Calculated properties

DFT-LDA predicts that the Au2Ga2Sb (0001) surface (space group P6_3/mmc) (19.2 Å film) (remark: doubtful) has an average DOS within approximately ±0.2 eV of the Fermi level of 0.268 states/eV per atom.
HSE predicts that the Cd_{Al} defect (site 2 of 3) in In2Al3P5 (space group Cm) (1 in 9) (remark: doubtful: it includes the strain energy of another functional's geometry) has a ΔE_sub of 2.42 eV.
r2SCAN+SOC predicts that the AlB3As4 (11-20) surface (space group R3m) (8.7 Å film) has a calculated band gap E_g of 0.60 eV.
GGA-PBEsol gives HfTiNi2 (space group R-3m) a calculated band gap E_g of 0.00 eV.
MACE-MPA-0 (machine-learned potential) predicts that the Ti5Ga3 (101) surface (space group I4/mcm) (6.6 Å film) has a surface formation energy of 1.70 J/m^2.
In experiments on ScVO4 (I41/amd), the optical gap is 3.49 eV (77 K, lowest band of the luminescence excitation spectrum). HSE gives ScVO4 (scandium vanadate) (space group C2/c) a calculated widest gap in the density of states around E_F of 4.114 eV and a calculated energy separation between the highest filled and lowest empty states of 4.114 eV.
HSE gives MgFeAlO4 (space group Imma) a calculated widest gap in the density of states around E_F of 4.133 eV, a calculated energy separation between the highest filled and lowest empty states of 4.133 eV and a maximum local spin moment of 4.162 μ_B.
EV93 gives Mn3Fe2Pd2Ni3 (space group P4mm) an average DOS within approximately ±0.4 eV of the Fermi level of 0.683 states/eV per atom, a spin polarisation near the Fermi level of -44.51 % and a maximum local spin moment of 3.629 μ_B.
HSE gives the (10-10) surface of LaAu2In (space group P63/mmc) (12.5 Å film) a work function of 3.44 eV.
GGA-PBEsol gives Li12Cu3Se2Br13 (space group Cm) (far pair) (remark: doubtful: the reference from which the result counts may be unsound) a pairwise interaction energy ΔE_int (positive = repulsive) of 1.982 eV.
HSE gives HfMoZr4N6 (space group Pm) a calculated band gap E_g of 0.00 eV.
HSE predicts that the (100) surface of Sc2Ni6Si (space group C2/m) (8.3 Å film) (remark: doubtful: it includes the strain energy of another functional's geometry) has a surface formation energy of 1.99 J/m^2.